In experiments on TiS2 (P-3m1), the density is 3.28 g/cm³ and the cohesive energy is 4.94 eV per atom (heats of formation). Calculations on TiS2 (R-3m) with r2SCAN+rVV10 yield a mass density of 2.93 g/cm³, an energy relative to competing phases of 27 meV atom⁻¹ and an energy of cohesion of 5.18 eV/atom.

Calculations on a (11-23)-oriented surface of Tm3AlO6 (R-3) with DFT (r2SCAN) yield a surface energy γ of 1.5 J m⁻².

Calculations on cesium titanium trichloride (CsTiCl3) (Pm-3m) with r2SCAN+U yield a mass density of 3.47 g/cm³ and an energy relative to competing phases of 25 meV atom⁻¹.

Calculations on Ca4Tc5O20 (C2/c) with DFT (r2SCAN) yield a mass density of 4.09 g/cm³, an energy relative to competing phases of 20 meV atom⁻¹, an energy of cohesion of 5.44 eV/atom and a DOS at the Fermi level of 0.25 per eV per atom.

Calculations on melilite-type Ba2MgGe2O7 with derived from a search for surface states (r2SCAN) (remark: may differ on a face or cut of like energy) yield a surface band gap as a percentage of the bulk gap at the semi-local level of 85 %.

With DFT (r2SCAN), we obtain for SmNi2As2 (P4/nmm) a cell volume per atom of 16 Å³/atom.

Calculations on Hf3PbB4 (P-6m2) with DFT (r2SCAN) yield a shear modulus G of 139 GPa and an elastic modulus of 332 GPa.

With DFT (r2SCAN), we obtain for TiTa5Re10N24 (C2) an E_f of -0.5 eV/atom.

Calculations on a (10-10)-oriented surface of Mg3Zr2S5 (P6_3/mmc) with DFT (r2SCAN) yield an electron work function of 3.7 eV.

With DFT (r2SCAN), we obtain for Co2NiCuAl6 (P3m1) a mass density of 4.89 g/cm³, an energy relative to competing phases of 30 meV atom⁻¹, an energy of cohesion of 4.40 eV/atom and a DOS at the Fermi level of 0.37 per eV per atom.

Calculations on Na7Fe9O18 (P-1) with r2SCAN+U+rVV10 yield an elastic modulus of 140 GPa.

With r2SCAN+U, we obtain for a (021)-oriented surface of nickel chromate (NiCrO4) (Cmcm) a surface energy γ of 0.7 J m⁻².

With hybrid DFT (HSE06), we obtain for YScO2(O2) (Cm) a theoretical min. direct gap of 5.60 eV.

Calculations on ZrNbSi (I4/mmm) with derived from r2SCAN, and from the RPA on the lowest face (on RPBE's orbitals, with r2SCAN's relaxation) yield a shear modulus–atomic spacing product normalised to the RPA surface energy γ_RPA of 7.9.

With DFT (r2SCAN), we obtain for Mg6Ti9N16 (C2/m) an E_f of -1.6 eV/atom.

With hybrid DFT (HSE06), we obtain for KAg3Zn2Cl8 (Pmn21) a theoretical energy band gap of 3.9 eV.

Calculations on copper gallium oxide (CuGaO2) (I-42d) with HSE06+D3 yield an E_f of -1.3 eV/atom.

With DFT (r2SCAN), we obtain for a (10-1)-oriented surface of LaTa2O6 (C2/m) a surface energy γ of 1.0 J m⁻².

With DFT (r2SCAN), we obtain for Mg5Pt11Ge2 (P4/mmm) an energy relative to competing phases of 86 meV atom⁻¹.

Measurements on TiO2 (P42/mnm) find a volume of 10.39 Å³/atom (300 K, diffraction). Calculations on TiO2 (Cm) with DFT (r2SCAN) yield a cell volume per atom of 12 Å³/atom.

Calculations on Mn5Co8Ir2Si5 (I4/m) with DFT (r2SCAN) yield a mass density of 9.22 g/cm³, an energy relative to competing phases of 1 meV atom⁻¹, an energy of cohesion of 5.10 eV/atom and a DOS at the Fermi level of 0.25 per eV per atom.

Calculations on InBH4 (P4_2/nmc) with DFT (r2SCAN) yield a mass density of 2.80 g/cm³, an energy relative to competing phases of 86 meV atom⁻¹ and an energy of cohesion of 2.97 eV/atom.

Calculations on Yb6Cu23 (Fm-3m) with DFT (r2SCAN) yield a mass density of 9.58 g/cm³, an energy relative to competing phases of 33 meV atom⁻¹, an energy of cohesion of 3.65 eV/atom and a DOS at the Fermi level of 0.56 per eV per atom.

Experimentally, In0.5Al0.5N (alloy, wurtzite, P63mc) has an optical gap of 2.56 eV (film, sputtered on sapphire, degenerate n-type 10^20-10^21 cm-3, Burstein-Moss shifted). Calculations on ordered In0.5Al0.5N (Pmc2_1) with r2SCANh yield a theoretical min. direct gap of 2.48 eV, a theoretical Eg^SOC of 2.48 eV, a mass density of 5.57 g/cm³ and an energy relative to competing phases of 40 meV atom⁻¹.

With r2SCAN+rVV10, we obtain for Mg2Hg7Se2S7 (Imm2) a net magnetization of 0.0 μ_B/atom.

Calculations on Sb2AsI9Br6Cl18 (P-1) with rev-vdW-DF2 yield an E_f of -0.4 eV/atom.

Calculations on Pt2Te (P6_3/mmc) with DFT (r2SCAN) yield a B0 of 163 GPa.

Calculations on the (11-20) surface of U2Co3Be (P63/mmc) (no spin) with DFT-PBEsol yield a surface energy γ of 2.8 J m⁻².

With RPBE, we obtain for MgZrAs2 (P6_3mc) (compare: mixture) a volume calculated with the RPBE functional of 21.58 Å³/atom and a RPBE enthalpy of formation ΔHf at 0 K of -0.783 eV/atom.

Calculations on Ac2GaN3 (C2/c) with r2SCAN+rVV10 yield a theoretical energy band gap of 2.1 eV.

Calculations on RbPt2RhSe6 (P-31m) with r2SCAN+rVV10 yield a mass density of 6.12 g/cm³, an energy relative to competing phases of -8 meV atom⁻¹ and an energy of cohesion of 4.14 eV/atom.

With DFT-PBEsol, we obtain for a (010)-oriented surface of Ni2PtN (Cmcm) (NM calculation) an electron work function of 5.3 eV.